Crystal; Symmetry; lab value; Theory; Remark; Calculated band gap [eV]
Zn2PN3; Cmc21; band gap 4.2 eV (powder, N K-edge X-ray emission and absorption spectroscopy); DD-r2SCANH with spin-orbit coupling; -; 4.76
Zr3S; P42/n; -; r2SCAN; -; 0.00
In2SnO5; I41/amd; -; r2SCAN; -; 1.41
CaSbO2Cl; Cmcm; -; HSE06; -; 4.42
Cd4OSe3; P-43m; -; r2SCAN; -; 0.27
HfV2O6; Pmn21; -; r2SCAN+U; -; 0.93
δ-VN; -; band gap 0 eV (NaCl type, a metal, no gap); r2SCAN; -; 0.00
Ag2CdSiSe3S; Cm; -; r2SCAN; -; 0.89
Mg2ZnO3; P-3m1; -; r2SCAN+rVV10; -; 3.91
SmGd3Al4O12; Pm; -; HSE06; 4f levels left out; 6.61
YWN2; P-1; -; HSE06; -; 0.45
Rb4NaTa5O15; Pm; -; r2SCANh; -; 3.54
SrAg2Bi2; P4/nmm; -; r2SCAN; -; 0.00
Hf2O(AsO4)2; C2/m; -; DD-r2SCANH with spin-orbit coupling; -; 7.93
cubic BaF2; -; band gap 10.5 eV; HSE06; -; 8.76
LiNpRh2; Fm-3m; -; r2SCAN; -; 0.00
Sc2GeO5; Amm2; -; r2SCAN; -; 3.42
LiMgAlH6; P321; -; an optimally tuned hybrid; -; 6.00
P2H; C2/m; -; optB88-vdW; -; 1.58
CaCu2O2; I41/amd; -; HSE06; -; 2.68
DyPaO4; I41/amd; -; HSE06; 4f levels left out; 4.46
chalcopyrite Ga2AsP; -; GaP0.5As0.5 (alloy, F-43m): band gap 2.05 eV; HSE06; -; 2.05
Ca2La2MgTi3O12; P1; -; DD-r2SCANH with spin-orbit coupling; -; 4.27
Cu2HgSiTeS3; Cm; -; HSE06; -; 1.21